Computed values

With HSE03, we obtain for BaMg2P2O8 (P-3, No. 147) (-3% biaxial strain in (0001), no Poisson relaxation) a calculated lowest direct bandgap of 6.636 eV.
With HSE06+D3, we obtain for In4Te2SeS (R3m, No. 160) (+2.25% biaxial strain in (0001), no Poisson relaxation) a calculated lowest direct bandgap of 0.776 eV, a ΔE vs. the undeformed cell of 7.944 meV per atom and an average in-plane normal stress (+ tensile, − compressive) of 1.639 GPa.
With HSE06+D3, we obtain for C14H14N4O4 (P-1, No. 2) (at 2 gigapascals) a calculated lowest direct bandgap of 3.116 eV.
Calculations on Pb4Sn3S6Se (Cm) (+2% uniaxial strain along [010], other dimensions held) with HSE06 (remark: doubtful: a control may not isolate what it is meant to, or may not be quite as described) yield a calculated lowest direct bandgap of 0.495 eV.
Calculations on SnO2 (C2/m) (on the lattice of PbO2) with PBEsol yield a calculated lowest direct bandgap of 0.344 eV. In the lab, unstrained SnO2 (rutile, P42/mnm) shows a band gap of 3.8 eV (powder, UV-vis-NIR diffuse reflectance).
With HSE06, we obtain for Cs2InH5 (P4/mmm) a calculated lowest direct bandgap of 2.905 eV and a reciprocal of the direction-averaged inverse hole effective mass of 0.790 m₀.
Calculations on Li2CaPbCl6 (R3, No. 146) (under uniaxial strain of +3% in the [0001] direction, other dimensions fixed) with PBE0 yield a calculated lowest direct bandgap of 6.108 eV.
Calculations on 1T-platinum disulfide (under +2.25% shear between [1-100] and [0001]) with r²SCAN+D3(BJ)-ATM yield a calculated lowest direct bandgap of 1.081 eV.
With PBEsol, we obtain for Sr8Sn3GeP8 (P1, No. 1) a calculated lowest direct bandgap of 0.679 eV.
Calculations on CuIn4AlTe8 (P-42m) with HSE06 yield a calculated lowest direct bandgap of 1.034 eV.
Calculations on pseudowollastonite-type strontium metasilicate (uniaxial strain ∥ [010]: -1.2%) with HSE06 yield a calculated lowest direct bandgap of 6.492 eV.
Calculations on tetragonal zinc phosphide (-3% biaxial strain in (001), no Poisson relaxation) with revPBE0 yield a calculated lowest direct bandgap of 1.769 eV. When unstrained Zn3P2 (tetragonal, P42/nmc) is measured, the band gap is 1.5 eV (direct).
With HSE12s, we obtain for Ca3TeO6 (R-3) a calculated lowest direct bandgap of 6.525 eV and a reciprocal of the direction-averaged inverse hole effective mass of 2.284 m₀.
Calculations on K2Al2IBr5 (P1, No. 1) (same cell size and shape as K2In2IBr5) with evGW0@r²SCAN yield a calculated lowest direct bandgap of 3.579 eV.
Calculations on BaSrGa4O8 (P1, No. 1) with HSE06 yield a calculated lowest direct bandgap of 4.784 eV.
Calculations on CsHS (cesium hydrosulfide) (P21/m, No. 11) with SCAN yield a calculated lowest direct bandgap of 3.560 eV.
Calculations on InN (indium nitride) (R3m, No. 160) with HSE06 yield a calculated lowest direct bandgap of 0.538 eV. Experimentally, InN (P63mc) has a band gap of 0.7 eV (approximate).
Calculations on GaAl2Te3 (C2/m, No. 12) with r²SCANh yield a calculated lowest direct bandgap of 2.289 eV.
Calculations on In6P4SbAs (C222, No. 21) with B3LYP yield a calculated lowest direct bandgap of 0.986 eV.
With HSE06, we obtain for CaMn2O5 (Pmmn) (+3% uniaxial strain along [001], other dimensions held) a calculated lowest direct bandgap of 2.137 eV and a largest on-site spin moment of 2.846 μ_B.
Calculations on β-acetonitrile (C2H3N) with MS2 yield a calculated lowest direct bandgap of 7.288 eV.
Calculations on ScHfNO2 (I212121, No. 24) (under biaxial strain of +2% in the (001) plane) with sX-LDA yield a calculated lowest direct bandgap of 3.381 eV.
Calculations on Ba3Lu2Se6 (I4/mmm, No. 139) with HSE06 yield a calculated lowest direct bandgap of 2.034 eV and a median optical excitation energy of 6.227 eV.
With HSE06, we obtain for PbCdSnSe3 (P3m1) a calculated lowest direct bandgap of 0.680 eV and a reciprocal of the direction-averaged inverse hole effective mass of 0.378 m₀.
Calculations on HgAl4As4Se (R3m, No. 160) with r2SCAN yield a calculated lowest direct bandgap of 1.508 eV.
Calculations on Cd3SSe2 (P3m1) (+3.6% uniaxial strain along [0001], other dimensions held) with PBE0@PBE yield a calculated lowest direct bandgap of 1.993 eV.
With LDA, we obtain for Sc6UO12 (R-3, No. 148) a calculated lowest direct bandgap of 2.195 eV.
Calculations on HgPb4SSe4 (R3m, No. 160) with HSE06 yield a calculated lowest direct bandgap of 1.374 eV.
Calculations on Mo4SSe3Te4 (Cm, No. 8) (at 6 gigapascals) with PBE0@PBE yield a calculated lowest direct bandgap of 2.013 eV.
Calculations on Be4CdSe2Te3 (R3m, No. 160) with HSE06 yield a calculated lowest direct bandgap of 2.768 eV and a reciprocal of the direction-averaged inverse hole effective mass of 0.337 m₀.
With HSE06+D3, we obtain for Si20H46N2O2Zn2 (P-1, No. 2) a calculated lowest direct bandgap of 4.271 eV.
Calculations on palmierite-type strontium orthovanadate with DD-PBE0 yield a calculated lowest direct bandgap of 6.431 eV. In the lab, Sr3V2O8 (R-3m) shows a band gap of 3.45 eV (powder, 295 K, UV-visible diffuse reflectance).